Calculated properties

DFT (r2SCAN) predicts that ZnCd5Te6 (R3) has a cell volume per atom of 34.1 A^3/atom. DFT (r2SCAN) gives ZnTl2SiSe4 (I-42m, tetragonal) a cell volume per atom of 26.3 A^3/atom. DFT (PBEsol) predicts that Zr2TaSn (Cmcm, orthorhombic) has a cell volume per atom of 20.4 A^3/atom. SevenNet-l3i5 (machine-learned potential) predicts that W3Te (Pm-3n, cubic) has a cell volume per atom of 17.3 A^3/atom. r2SCAN-L predicts that Mn (R-3m) (at 5 GPa) has a cell volume per atom of 10.4 A^3/atom. Experimentally, Mn (I-43m) at ambient pressure has a volume of 12.21 Å³/atom (298 K, diffraction). PET-MAD-S 1.6 (machine-learned potential) predicts that Nb3Si2 (P4/mbm, tetragonal) has a cell volume per atom of 15.9 A^3/atom. r2SCAN+SOC gives TiAl3-type Pd3In (I4/mmm) a cell volume per atom of 16.0 A^3/atom. PET-OMAD-S (machine-learned potential) predicts that ScSi2TaO8 (I-4, tetragonal) has a cell volume per atom of 9.3 A^3/atom. BEEF-vdW gives Zr2PdNiZn2In2 (P-4m2, tetragonal) a cell volume per atom of 17.8 A^3/atom. revTPSS predicts that La2Rh3Au (R-3m, rhombohedral) has a cell volume per atom of 19.0 A^3/atom. TM predicts that MnP-type PdSi (under biaxial strain of -2% in the (001) plane) has a cell volume per atom of 14.2 A^3/atom. As measured, unstrained PdSi (Pnma) has a volume of 14.65 Å³/atom (diffraction). DFT-LDA predicts that YMgPt2Sb2 (P-4m2) has a cell volume per atom of 21.5 A^3/atom. SOGGA gives CaC2-type YC2 (under biaxial strain of +1% in the (001) plane) a cell volume per atom of 13.6 A^3/atom. When unstrained YC2 (I4/mmm) is measured, the volume is 13.95 Å³/atom (diffraction). DFT (r2SCAN) gives PdAl2 (Fm-3m, cubic) a cell volume per atom of 17.1 A^3/atom. DFT (PBEsol) gives In4Bi (P-3m1) (+0.8% uniaxial strain along [1-100]) a cell volume per atom of 27.0 A^3/atom. PET-OMat-S (machine-learned potential) predicts that AlNiP (P4/nmm, tetragonal) has a cell volume per atom of 13.2 A^3/atom. DFT (PBEsol) gives AlB4P3As2 (R3m, rhombohedral) (at a pressure of 1.5 GPa) a cell volume per atom of 13.8 A^3/atom. DFT (r2SCAN) gives MoAl (Pmma, orthorhombic) a cell volume per atom of 15.2 A^3/atom. PET-MAD-S 1.6 (machine-learned potential) predicts that Zn4La (I4/mmm, tetragonal) has a cell volume per atom of 18.9 A^3/atom. Experiment gives Zn4La (Cmcm) a volume of 20.01 Å³/atom (296 K, diffraction). r2SCAN+D3(BJ) gives PtN2O2 (R-3m) (+1.5% biaxial strain in the (0001) plane) a cell volume per atom of 13.7 A^3/atom. DFT (r2SCAN) gives MgSc2SiO6 (R-3, rhombohedral) a cell volume per atom of 9.8 A^3/atom. DFT (PBEsol) gives ordered Cd0.5Zn0.5Te (P3m1, trigonal) a cell volume per atom of 31.0 A^3/atom. DFT (r2SCAN) gives CdZnS2 (I-42d) a cell volume per atom of 22.3 A^3/atom. DFT (r2SCAN) predicts that Ti6LiZn2Sn3 (C2/m) has a cell volume per atom of 17.2 A^3/atom. hybrid DFT (HSE06) predicts that ordered SrScIn0.5Ga0.5 (Imma, orthorhombic) has a cell volume per atom of 30.9 A^3/atom. DFT (r2SCAN) gives Na3ClBr2 (P-3m1) (at 0.5 GPa) a cell volume per atom of 24.4 A^3/atom. r2SCAN+rVV10 gives CaPtSn (P4/nmm) a cell volume per atom of 24.0 A^3/atom. HISS predicts that NiAgIn4 (P4/mmm) (at 1.5 GPa) has a cell volume per atom of 21.1 A^3/atom. DFT (r2SCAN) predicts that ordered BeZnTe0.5Se1.5 (C2, monoclinic) has a cell volume per atom of 21.1 A^3/atom. PET-MAD-S 1.6 (machine-learned potential) predicts that MoPt2-type VPt2 (Immm, orthorhombic) (under biaxial strain of +1% in the (001) plane) has a cell volume per atom of 14.6 A^3/atom. In the lab, unstrained VPt2 (Immm) shows a volume of 14.39 Å³/atom (diffraction). WC gives Au3VSe4 (P-43m, cubic) a cell volume per atom of 26.8 A^3/atom. DFT-LDA gives HgTe (P42/mnm, tetragonal) (under biaxial strain of +0.5% in the (001) plane) a cell volume per atom of 35.7 A^3/atom. When unstrained HgTe (F-43m) is measured, the volume is 33.85 Å³/atom (diffraction).